HISS gives a (10-10) thin film of Ni3Ti3GeSi2 (about 10 Å thick (on the ordered crystal's own axes)) a computed band gap of 0.00 eV. DFT-PBEsol predicts that Ag2SiTe3 (space group Cmc21) has a computed band gap of 0.46 eV. DFT-HSE06 predicts that the AlGaBa(1 0 0) surface (space group P4/nmm, no. 129) (4.4 Å film) has a computed band gap of 0.39 eV. DFT-HSE06 gives NiLi2O3 (space group C2/m, no. 12) a computed band gap of 2.88 eV. DFT (LDA) predicts that L12 Al3U (remark: not the ground state) has a computed band gap of 0.00 eV. Experimentally, Al3U (Pm-3m) has a band gap of 0 eV (a metal, no gap). DFT-PBEsol predicts that Co2Mn3Ge3 (space group P6_3/mcm, no. 193) has a computed band gap of 0.00 eV. MVS gives a 2D form of SnTiHf2S8 (space group C2/m, no. 12) (2 layers) a computed band gap of 1.06 eV. CAM-B3LYP gives Bi3Ca3As2PSe2S (space group P1, no. 1) a computed band gap of 3.69 eV. DFT-PBEsol predicts that the Sc3O(11-20) surface (space group P6_322, no. 182) (11.1 Å film) has a computed band gap of 0.00 eV. DFT-HSE06 gives the (010) surface of Li2CdGeS4 (space group Pmn21) (13.6 Å film) a computed band gap of 3.62 eV. Experimentally, bulk Li2CdGeS4 (Pmn21) has a band gap of 3.1 eV (powder, diffuse reflectance). DFT-HSE06 gives the SnMgK2Te4(1 0 0) surface (space group I-42m, no. 121) (12.8 Å film) a computed band gap of 2.08 eV. DFT-PBEsol gives RhCo7Cr (space group Imm2, no. 44) (remark: doubtful) a computed band gap of 0.00 eV.